Computed values

compound & space group & functional & result & experimental value \\
\hline
InAuAgSb & P3m1 & PET-OMat-S (machine-learned potential) & lowest optical phonon frequency at Γ (imaginary shown as negative) 61.71 cm⁻¹ & - \\
rock-salt YS & Fm-3m & DFT-LDA & atomic volume 19.9 Å³ per atom & volume = 20.65 Å³/atom (diffraction) \\
NbVN2 & P-6m2 & r²SCAN & bulk resistivity at room temperature 22.1 μΩ cm & - \\
CdCN2 & R-3m & GGA-PBEsol & G_H 24.24 GPa; polycrystalline Young's modulus (Hill) 67.20 GPa; C11 119.9 GPa; C12 61.39 GPa; C13 81.79 GPa & - \\